Computed values

Au6Rb4S5 (space group P-62c, #190) by r2SCAN+rVV10 → modulus of rigidity (G) 8.6 GPa, Young's modulus E 22.9 GPa, ν 0.33, volumetric mass density 6.70 g/cm^3, bulk modulus (K) 22.8 GPa, universal anisotropy factor AU 0.04
Cr2CoNi (space group Pmmm) by DFT (r2SCAN) → modulus of rigidity (G) 87.2 GPa, Young's modulus E 212 GPa, ν 0.22, volumetric mass density 7.84 g/cm^3, bulk modulus (K) 119 GPa, universal anisotropy factor AU 1.8
yttrium dititanate (Y2Ti2O7) (space group Cmc2_1, #36) by DFT (r2SCAN) → modulus of rigidity (G) 49.1 GPa, Young's modulus E 133 GPa, ν 0.36, volumetric mass density 4.93 g/cm^3, bulk modulus (K) 151 GPa, universal anisotropy factor AU 2.4 [experimental value: Y2Ti2O7 (Fd-3m): density 5030 kg/m³, or 5.03 g/cm³, bulk modulus 170.7 GPa (single crystal, resonant ultrasound spectroscopy)]
C2GaSnTi4 (space group P-6m2, #187) by DFT (r2SCAN) → modulus of rigidity (G) 112 GPa, Young's modulus E 269 GPa, ν 0.20, volumetric mass density 5.89 g/cm^3, bulk modulus (K) 149 GPa, universal anisotropy factor AU 0.01
Hf3Mo (space group Immm, #71) by DFT (r2SCAN) → modulus of rigidity (G) 61.2 GPa, Young's modulus E 158 GPa, ν 0.29, volumetric mass density 12.9 g/cm^3, bulk modulus (K) 127 GPa, universal anisotropy factor AU 0.04
Ba2CaGa2P4 (space group C2/m, #12) by r2SCAN+rVV10 → modulus of rigidity (G) 30.6 GPa, Young's modulus E 76.6 GPa, ν 0.25, volumetric mass density 4.31 g/cm^3, bulk modulus (K) 50.9 GPa, universal anisotropy factor AU 0.29
Ba9In4H (space group I4/m) by DFT (r2SCAN) → modulus of rigidity (G) 8.6 GPa, Young's modulus E 22.5 GPa, ν 0.30, volumetric mass density 4.78 g/cm^3, bulk modulus (K) 19.0 GPa, universal anisotropy factor AU 0.42
BaCaGa2Pd2 (space group P-3m1, #164) by DFT (r2SCAN) → modulus of rigidity (G) 13.6 GPa, Young's modulus E 37.8 GPa, ν 0.39, volumetric mass density 6.17 g/cm^3, bulk modulus (K) 52.3 GPa, universal anisotropy factor AU 0.49
InRh2Zn (space group P4/mmm, #123) by DFT (r2SCAN) → modulus of rigidity (G) 81.9 GPa, Young's modulus E 214 GPa, ν 0.31, volumetric mass density 10.8 g/cm^3, bulk modulus (K) 184 GPa, universal anisotropy factor AU 0.31
CoF6Mg2 (space group R3, #146) by r2SCAN+U → modulus of rigidity (G) 35.7 GPa, Young's modulus E 90.9 GPa, ν 0.27, volumetric mass density 3.42 g/cm^3, bulk modulus (K) 66.9 GPa, universal anisotropy factor AU 0.09
Cu3YZn2 (space group Cmmm, #65) by DFT (r2SCAN) → modulus of rigidity (G) 48.3 GPa, Young's modulus E 126 GPa, ν 0.31, volumetric mass density 7.44 g/cm^3, bulk modulus (K) 110 GPa, universal anisotropy factor AU 0.06
K2NiPd2O6 (space group C2/m) by r2SCAN+U → modulus of rigidity (G) 47.8 GPa, Young's modulus E 123 GPa, ν 0.29, volumetric mass density 5.02 g/cm^3, bulk modulus (K) 92.1 GPa, universal anisotropy factor AU 1.3
FeGa3Mn2 (space group Cmce, #64) by DFT (r2SCAN) → modulus of rigidity (G) 69.7 GPa, Young's modulus E 173 GPa, ν 0.24, volumetric mass density 7.58 g/cm^3, bulk modulus (K) 113 GPa, universal anisotropy factor AU 0.41
Sr3Au2Sn2 (space group C2/m) by DFT (r2SCAN) → modulus of rigidity (G) 21.1 GPa, Young's modulus E 54.3 GPa, ν 0.29, volumetric mass density 6.88 g/cm^3, bulk modulus (K) 41.6 GPa, universal anisotropy factor AU 0.37
S2Sc5Se5 (space group C2/m, #12) by DFT (r2SCAN) → modulus of rigidity (G) 41.5 GPa, Young's modulus E 106 GPa, ν 0.28, volumetric mass density 4.44 g/cm^3, bulk modulus (K) 79.5 GPa, universal anisotropy factor AU 0.53
GaNbO5Sr (space group C2/c, #15) by DFT (r2SCAN) → modulus of rigidity (G) 49.1 GPa, Young's modulus E 129 GPa, ν 0.31, volumetric mass density 5.02 g/cm^3, bulk modulus (K) 108 GPa, universal anisotropy factor AU 3.9